{"formula": "BiO2", "sg": "C2/c", "xc": "DFT-HSE06", "calculated band gap [eV]": 2.34, "expt.": "band gap 2.0 eV (powder)"}
{"formula": "monoclinic BiScS2I2", "sg": "P2_1/m, #11", "xc": "r²SCAN+D4", "cell volume per atom [Å³/atom]": 33.1}
{"formula": "orthorhombic Re2MnNiSi2", "sg": "Cmcm, #63", "case": "no spin", "xc": "DFT-r2SCAN", "shear elastic modulus [GPa]": 158, "elastic modulus (E) [GPa]": 404}
{"formula": "olivine-type LiMgPO4", "xc": "DFT-r2SCAN", "heat of formation [eV/atom]": -2.77}
{"formula": "La3Mn2Al3O12", "sg": "R3", "xc": "DFT-r2SCAN", "heat of formation [eV/atom]": -3.18}
{"formula": "Fe2AuF3", "sg": "Fmm2", "xc": "r²SCAN+U", "density [g/cm3]": 5.99}
{"formula": "trigonal Co2AlGeSi", "sg": "P3m1, #156", "xc": "DFT-r2SCAN", "density [g/cm3]": 6.48, "cohesive energy [eV/atom]": 4.62, "Fermi-level density of states [per eV per atom]": 0.30}
{"formula": "rhombohedral Li9Mn4Ti3O16", "sg": "R3, #146", "case": "transition: Curie", "xc": "r²SCAN fit to orders, Monte Carlo", "Curie temperature from energy mapping [K]": 406}
{"formula": "tetragonal Cu2AlBS4", "sg": "I-4, #82", "xc": "DFT-r2SCAN", "electronic part of the relative permittivity at the r²SCAN level": 6.82}
{"formula": "tetragonal CaMgFe4P4", "sg": "P4/mmm, #123", "xc": "r²SCAN+rVV10", "net spin moment [μB per atom]": 0.00}
{"formula": "orthorhombic K2PdBi2", "sg": "Cmcm, #63", "xc": "DFT-r2SCAN", "cell volume per atom [Å³/atom]": 37.1}
{"formula": "triclinic MgSn(OH)6", "sg": "P1, #1", "xc": "DFT-PBEsol", "cell volume per atom [Å³/atom]": 7.8}
{"formula": "monoclinic KFe3O6", "sg": "C2/m, #12", "xc": "r²SCAN+rVV10", "net spin moment [μB per atom]": 0.00}
{"formula": "tetragonal KNa2AuH5", "sg": "I4/mcm, #140", "xc": "DFT-r2SCAN", "density [g/cm3]": 3.51, "formation energy with respect to competing phases [meV atom⁻¹]": 106, "cohesive energy [eV/atom]": 2.17, "Fermi-level density of states [per eV per atom]": 0.11}
{"formula": "SrHf3O6F2", "sg": "P2/c", "xc": "r²SCAN+rVV10", "heat of formation [eV/atom]": -3.87}
{"formula": "monoclinic NiPdO(PO4)", "sg": "C2/c, #15", "xc": "r²SCAN+U", "density [g/cm3]": 5.08}
{"formula": "Ni3Sn-type Mg0.75Cd0.25", "xc": "DFT-r2SCAN", "calculated band gap [eV]": 0.00}
{"formula": "monoclinic Ti7F27", "sg": "C2, #5", "xc": "r²SCANh", "calculated band gap [eV]": 1.87}
{"formula": "triclinic (AsCl3)(AsOCl3)", "sg": "P-1, #2", "xc": "r²SCAN+rVV10", "net spin moment [μB per atom]": 0.00}
{"formula": "trigonal Sm2NbN3", "sg": "P-3m1, #164", "xc": "DFT-PBE", "remark": "4f moments left out", "net spin moment [μB per atom]": 0.00}
{"formula": "orthorhombic CsKVF7", "sg": "Pmmn, #59", "xc": "r²SCAN+U", "remark": "the crystal is unstable", "reaction energy for F2 evolution [eV per molecule]": 2.12}
{"formula": "Cs2SbI6", "sg": "Fm-3m", "xc": "DFT-r2SCAN", "calculated band gap [eV]": 0.00}
{"formula": "LiMgSbO4", "sg": "C2/m", "case": "compare: mixture", "xc": "DFT (LDA)", "volume in the local-density approximation [Å³/atom]": 10.11, "formation energy in the local density approximation [eV/atom]": -2.260}
{"formula": "LuAu2Al", "sg": "Fm-3m", "xc": "DFT-r2SCAN", "heat of formation [eV/atom]": -0.73}
{"formula": "monoclinic KCuHfSe3", "sg": "P2_1/m, #11", "xc": "DFT-r2SCAN", "heat of formation [eV/atom]": -1.30}
{"formula": "orthorhombic AlCrVS4", "sg": "Imma, #74", "xc": "DFT-r2SCAN", "net spin moment [μB per atom]": 0.00}
{"formula": "orthorhombic Pb(OH)2", "sg": "Cmc2_1, #36", "xc": "r²SCAN+rVV10", "net spin moment [μB per atom]": 0.00}
{"formula": "Mn2O3(OH)", "sg": "P21", "xc": "r²SCAN+U", "heat of formation [eV/atom]": -1.72}
{"formula": "orthorhombic ordered Cs0.2Rb0.4K0.4Br", "sg": "Immm, #71", "xc": "DFT-r2SCAN", "net spin moment [μB per atom]": 0.00}
{"formula": "monoclinic Be2ScF7", "sg": "C2, #5", "xc": "DFT-r2SCAN", "density [g/cm3]": 2.62, "formation energy with respect to competing phases [meV atom⁻¹]": 16, "cohesive energy [eV/atom]": 5.57}
{"formula": "rhombohedral BiNiO3", "sg": "R3c, #161", "xc": "DFT-r2SCAN", "calculated minimum direct band gap [eV]": 0.54}
{"formula": "Cd(OH)2", "sg": "P31m", "xc": "r²SCAN+D3", "density [g/cm3]": 4.89, "formation energy with respect to competing phases [meV atom⁻¹]": 40, "expt.": "Cd(OH)2 (P-3m1): density 4.8 g/cm³ (298 K)"}